{"formula": "cubic titanium(II) telluride (TiTe)", "sg": "F-43m, #216", "xc": "PBE", "volume per atom [A^3/atom]": 32.2, "experiment": "TiTe (P63/mmc): volume 20.34 Å³/atom (diffraction)"}
{"formula": "monoclinic Al3 B3 N8 Sc2", "sg": "Pm, #6", "xc": "PET-OMat-S+D3(BJ) (machine-learned potential)", "volume per atom [A^3/atom]": 9.4}
{"formula": "monoclinic Si6 Ta1 Ti1 W1", "sg": "P2, #3", "case": "under uniaxial strain of +1.5% in the [001] direction", "xc": "PET-OMat-S (machine-learned potential)", "volume per atom [A^3/atom]": 14.3}
{"formula": "tetragonal Ca1 Ge1 H2 O4", "sg": "I-42d, #122", "case": "at a pressure of 9 GPa", "xc": "CHGNet 0.3.0 (machine-learned potential)", "volume per atom [A^3/atom]": 9.6}